Formula, Space group, System, Method, Remark, low-frequency dielectric constant, experimental value
CsAgSn₂O₃, C2, -, PBEsol, -, 11, -
GeSe2O6, P21/c, -, r2SCAN, -, 7, -
double perovskite Cs2NaScBr6, Fm-3m, -, r2SCAN, -, 8, -
ordered Mg₀.₄Cd₀.₂Zn₀.₄O, R3̄m, -, PBEsol, -, 18, -
Al4P2AsSb, Amm2, -, PBEsol, doubtful, 12, -
ordered Mg₀.₅Zn₀.₅Se₀.₂₅Te₀.₇₅, Cm, -, r2SCAN, -, 9, -
Zn₂HfO₄, C2/m, -, PBEsol, -, 17, -
BaGeF₆, R3̄, -, PBEsol, -, 7, -
Li₂YBiTe₄, P2/m, -, r2SCAN, -, 60, -
cubic perovskite CsMgCl3, Pm-3m, at 1 GPa, BLYP, -, 11, -
KInMoWO8, P3m1, -, r2SCAN, -, 6, -
CsZnAs, C2/m, under an applied pressure of 4 GPa, PBEsol, doubtful, 11, -
ordered Ga₀.₂₅Al₀.₇₅P₀.₂₅As₀.₇₅, Cm, "(010) plane strained biaxially by -1.5%, remaining dimensions unchanged", PBEsol, -, 12, -
2H delafossite AgAlO₂, -, -1.5% biaxial strain parallel to (112̄0), PBEsol, -, 11, -
ordered In₀.₂Ga₀.₄Al₀.₄N, R3m, -, PBEsol, doubtful, 10, -
Mg2Zn3STe4, R3m, +1.5% biaxial strain in the (11-20) plane, r2SCAN, -, 9, -
Ca₂NI, P6₃/mmc, +3% biaxial strain parallel to (101̄0), r2SCAN+D3(BJ)-ATM, -, 15, -
rutile GeO₂, -, -, LDA, -, 13, "static permittivity = 14.5 (single crystal, in the basal plane, infrared reflectance)"
ordered CsNa₀.₅Li₀.₅Te₀.₅Se₀.₅, I2₁2₁2₁, -, PBEsol, -, 11, -
ordered In₀.₇₅Al₀.₂₅P₀.₇₅As₀.₂₅, Amm2, +2.4% biaxial strain parallel to (010), r2SCAN, doubtful, 13, -
KGaSe₂, C2/c, -, PBEsol, -, 9, -
Mg₂SiTe₄, I4̄2m, -, r2SCAN, -, 8, -
SiN2, Pa-3, +2.4% biaxial strain in the (001) plane, PBEsol, -, 12, -
ZnAlSbTe, R3m, uniaxial [11̄00] strain of -1%, PBEsol, doubtful, 12, -
Cs₂RbInF₆, Fm3̄m, -, r2SCAN, -, 12, -
B3 AlAs, -, +2% biaxial strain parallel to (111), PBEsol, -, 12, "unstrained AlAs (F-43m): static permittivity = 10.06 (300 K, derived from the measured refractive index)"
CsRbPtH₂, R3m, -, PBEsol, -, 6, -
HgGa₂S₂Se₂, C2, under an applied pressure of 3 GPa, r2SCAN, -, 11, -
nadorite (PbSbO₂Cl), -, -, r2SCAN, -, 27, -
CsNaLiLaI6, R3, -, r2SCAN, -, 9, -
ordered Cs₀.₅K₀.₂₅Rb₀.₂₅CaSb, I4mm, -, r2SCAN, -, 11, -
YGa₃N₄, I4̄2m, -, PBEsol, -, 12, -